When ordered Mg₀.₅Zn₀.₅O in No. 6 is calculated with DFT (PBE), the calculated direct band gap is 2.196 eV. When Mg0.5Zn0.5O (alloy, P63mc) is measured, the band gap is 4.5 eV (film).

We ran PBE0 on cubic KTaO₃ (+1.6% isotropic strain within the (111) plane) and found that its calculated direct band gap is 4.701 eV. When unstrained KTaO3 (Pm-3m) is measured, the smallest direct gap is 4.35 eV (single crystal, spectroscopic ellipsometry).

When As4P3Cl3 in Pc (+0.75% biaxial strain in the (001) plane) is calculated with HSE06@PBE, the calculated direct band gap is 1.251 eV.

When SnGe3Se4 in Pm (+1.12% shear strain between [010] and [001]) is calculated with HSE06@PBE, the calculated direct band gap is 1.308 eV.

We ran DFT (r2SCAN) on ordered In₀.₂₅Ga₀.₃₇₅Al₀.₃₇₅N in No. 6 and found that its calculated direct band gap is 1.902 eV.

When GeHfO3 in I4/m (at 0.5 GPa) is calculated with DFT (PBEsol), the calculated direct band gap is 2.012 eV.

When AuAlMo2O8 in P2 is calculated with HSE06@PBE, the calculated direct band gap is 1.610 eV.

When NaSnClBr₂ in No. 123 is calculated with rSCAN, the calculated direct band gap is 0.653 eV.

We ran GW (G0W0@PBE) on hexagonal diamond Si and found that its calculated direct band gap is 1.607 eV. In experiments on Si (phase not stated), the smallest direct gap is 3.4 eV (4.2 K, at Γ point).

We ran DFT (PBE) on ordered Sc₀.₂₅In₀.₅Ga₀.₂₅N in No. 65 and found that its calculated direct band gap is 0.516 eV.

We ran hybrid DFT (HSE06) on Pb2TiSnO6 in P4/mmm and found that its calculated direct band gap is 3.333 eV.

When Cs₂PtC₂ in No. 164 (-0.75% isotropic strain within the (10-10) plane) is calculated with DFT (r2SCAN), the calculated direct band gap is 1.321 eV.